Ti3IrO in Cmcm; r²SCAN; density of states within about 0.4 eV of the Fermi level: 0.631 states/eV per atom
BaFe2B2O7 in R32, S substituting for O (2-fold site), 1 in 28; r²SCAN (remark: not the ground state); net spin moment of the cell: 40 μB; largest spin moment on one atom: 3.869 μB
CoCu6Al (11-20) surface in R-3m, thickness t = 4.0 Å; PBEsol; surface energy: 1.72 J/m²
ordered Ta0.2Nb1.8C in P3m1; rMGGAC; density of states within about 0.4 eV of the Fermi level: 0.328 states/eV per atom
Rb2N3I (100) surface in P4/mbm, thickness t = 15.5 Å; MS1; electron affinity: 0.90 eV
ordered AlAs0.5Sb0.5 in Pmc2_1; HSE06; energy of formation: -0.43 eV per atom
delafossite CuAlO2 in R-3m, Co_Cu, on 1 of 16 sublattice sites; PBEsol (remark: doubtful); computed widest gap near the Fermi level: 0.991 eV
InSnTe in R-3m, free-standing 2D crystal, 1 layer thick; SG4; ionization potential: 4.56 eV
CaCrF6 in R-3; r²SCAN; lattice constant a: 5.280 Å; lattice constant c: 14.23 Å [measured: a = 5.336, c = 14.153 Å (diffraction)]
Ba8Sb5Te in I-4, neutral V_Ba (site 1 of 2), cell size N_atoms = 28; HSE06; density of states within about 0.4 eV of the Fermi level: 0.707 states/eV per atom
SnSi7Ge8 in P-42m, neutral Si vacancy (site 4 of 4), 32-atom cell, from the pure elements; LAK (remark: doubtful: it includes the strain energy of another functional's geometry); defect formation energy: 2.88 eV
HfFe4Ge2 in P42/mnm, (100) surface, 6.9 Å film; HSE06; computed band gap: 0.00 eV
HfTi2CrC4 (010) surface in C2/m, thickness t = 7.7 Å; LDA (remark: doubtful); work function: 4.01 eV
ordered Zr0.75Ti0.25O2 in I-42m, neutral Ti_Zr (8-fold site), relative to the pure elements, supercell of 24 atoms; SevenNet-0 (machine-learned potential); defect formation energy: 2.02 eV
Zr4Sn2CN in P-3m1, (11-20) surface, 5.0 Å film; PBEsol; density of states within about 0.2 eV of the Fermi level: 0.706 states/eV per atom
Zr6PtGe2 in P31m, neutral Pt interstitial, 27-atom cell; optB88-vdW; density of states within about 0.4 eV of the Fermi level: 0.897 states/eV per atom
ordered TaMoS1.5Se2.5 in P3m1, neutral V_Ta (next to 3 S and 3 Se), cell size N_atoms = 36; optB88-vdW; density of states within about 0.4 eV of the Fermi level: 0.299 states/eV per atom
Ga4Al2As5Sb in P1, C substituting for As (site 2 of 5), 1 in 10; r²SCAN; computed widest gap near the Fermi level: 0.635 eV; computed gap between filled and empty levels: 0.000 eV
Pb4SnSe2Te3 (010) surface in Cm, thickness t = 8.9 Å; HSEsol; ionization potential: 5.00 eV
SrAg6Zn6 in C2/m; r²SCAN; lattice constant a: 10.67 Å; lattice constant b: 9.272 Å; lattice constant c: 5.155 Å
ScTiNi5Pd in P4/mmm; r²SCAN; lattice constant a: 3.699 Å; lattice constant c: 7.307 Å; density: 8.185 g/cm³; mean distance to the nearest neighbour: 2.596 Å; mean distance from Pd to its 12 nearest neighbours: 2.600 Å; mean distance from Ni to its 12 nearest neighbours: 2.606 Å
CuAl5 in P4/mmm, Zn_Al (site 1 of 3), on 1 of 20 sublattice sites; SCAN+rVV10; density of states within about 0.4 eV of the Fermi level: 0.329 states/eV per atom
K3HfTa2O9 in P-3m1, neutral V_K (site 1 of 2), relative to the pure elements, supercell of 45 atoms; PET-OMAD-S (machine-learned potential); defect formation energy: 4.77 eV
ZnSn2 in Fm-3m, neutral Sn_i, Sn-rich environment, 24 atoms per supercell; vdW-DF3-opt1 (remark: doubtful: it includes the strain energy of another functional's geometry); defect formation energy: 1.33 eV
TiTaMn (110) surface in I4mm, thickness t = 10.7 Å; r²SCAN; density of states within about 0.2 eV of the Fermi level: 0.744 states/eV per atom
Nb3V4Sn2 in P-3m1, neutral Sn-on-Nb antisite (next to 6 Sn and 8 V), 36-atom cell, from the pure elements; SevenNet-0 (machine-learned potential); defect formation energy: -0.03 eV
Cu4TlS3 in P4/mmm, neutral S_Tl, relative to the pure elements, supercell of 32 atoms; r²SCAN; defect formation energy: 1.92 eV
BaCu4P2 (110) surface in C2/m, thickness t = 11.4 Å; optB86b-vdW (remark: doubtful: it includes the strain energy of another functional's geometry); surface energy: 1.05 J/m²
BaSrPdAg in F-43m, (110) surface, 10.8 Å film; PBEsol; work function: 2.22 eV
YPt2Al (10-10) surface in P6_3/mmc, thickness t = 7.5 Å; r²SCAN; work function: 3.74 eV
LaAg3Al in I4mm, Ge_Al, on 1 of 5 sublattice sites; PBEsol; density of states within about 0.4 eV of the Fermi level: 0.649 states/eV per atom
TiTaCr4 in F-43m; r²SCAN+SOC; density of states within about 0.4 eV of the Fermi level: 0.682 states/eV per atom